Simulation summary

With r2SCAN, we obtain for Ca3In2Ga9 (Immm, #71) an atomic volume of 21.0 Å³ per atom. Calculations on Y2AgAu3Zn4 (P-4m2, #115) with r2SCAN yield an atomic volume of 19.2 Å³ per atom. With r2SCAN, we obtain for Ti4Si2CN (P-3m1, #164) an atomic volume of 12.6 Å³ per atom. Calculations on SmTeI (Pmmn, #59) with r2SCAN+rVV10 yield an atomic volume of 39.6 Å³ per atom. Calculations on C5H6Cl2HgI2N2 (P-1) with r2SCAN+rVV10 yield an atomic volume of 16.4 Å³ per atom. When it is measured, the volume is 16.75 Å³/atom (150 K, diffraction). Calculations on rock-salt-derived Mg2NbN3 (C2/m, #12) with r2SCAN yield an atomic volume of 10.4 Å³ per atom. Calculations on NaLi2CoH6 (P-3m1, #164) with r2SCAN yield an atomic volume of 10.4 Å³ per atom. With r2SCAN+rVV10, we obtain for RaAc2MnS5 (I4/mcm, #140) an atomic volume of 26.3 Å³ per atom. Calculations on Sr2PtRuO6 (C2/m, #12) with r2SCAN yield an atomic volume of 12.4 Å³ per atom. Calculations on TiMnGe (P-62m, #189) with r2SCAN yield an atomic volume of 15.3 Å³ per atom. With r2SCAN, we obtain for Ca2Ni3Ge2 (Pmma, #51) an atomic volume of 17.8 Å³ per atom. With r2SCAN, we obtain for CuMg2GaS4 (I-42m, #121) an atomic volume of 20.6 Å³ per atom.